First-principles data

| Formula | Symmetry | Theory | Remark | Result | measured |
|---|---|---|---|---|---|
| In2AlAs3 | P-3m1 | r2SCAN | doubtful | electronic density of states near the Fermi level (within about 0.2 eV) 0.445 states/eV per atom | - |
| L12 HfIr3 | - | PBEsol | - | atomic volume 15.1 Å³ per atom | volume 15.23 Å³/atom (diffraction) |